Calculated properties

r2SCANh predicts that In$_4$S$_3$ (Cmc2$_1$) has a volume of 26.2 Å³/atom.
r2SCAN meta-GGA gives MgCdSn$_2$P$_4$ (I$\bar{4}$) a volume of 25.2 Å³/atom.
r2SCAN meta-GGA gives GdAu3O6 (R-3) a volume of 13.1 Å³/atom.
r2SCAN+rVV10 predicts that BiSeCl (Pnma) has a volume of 27.9 Å³/atom.
r2SCAN meta-GGA gives Li$_5$C$_{18}$As (P$\bar{6}$m2) a volume of 10.5 Å³/atom.
r2SCAN meta-GGA gives half-Heusler MnCoSb (F$\bar{4}$3m) a volume of 16.6 Å³/atom.
r2SCAN meta-GGA predicts that NaCoPtO$_4$ (Pnma) has a volume of 9.9 Å³/atom.
r2SCAN meta-GGA predicts that Os$_{11}$IrSi$_{12}$ (P4/mmm) has a volume of 12.7 Å³/atom.
r2SCAN+rVV10 gives HfTe (R$\bar{3}$m) a volume of 27.3 Å³/atom.
Experiment gives TaS2 (Fmm2) a volume of 35.06 Å³/atom (diffraction). rev-vdW-DF2 predicts that tantalum disulphide (R3m) has a volume of 19.1 Å³/atom.
r2SCAN meta-GGA gives Cu$_2$Si$_2$As$_3$P (Pmn2$_1$) a volume of 19.5 Å³/atom.
r2SCAN meta-GGA gives LiLuPt$_3$Be$_{13}$ (P3m1) a volume of 10.0 Å³/atom.
r2SCAN meta-GGA predicts that LiBeF3 (C2/c) has a volume of 9.4 Å³/atom.
r2SCAN+rVV10 predicts that Be$_2$GeSe$_4$ (I$\bar{4}$) has a volume of 20.4 Å³/atom.
r2SCAN meta-GGA gives Ir$_7$Al (Fm$\bar{3}$m) a volume of 14.1 Å³/atom.
r2SCAN+rVV10 gives Zn$_2$SeS (R3m) a volume of 20.9 Å³/atom.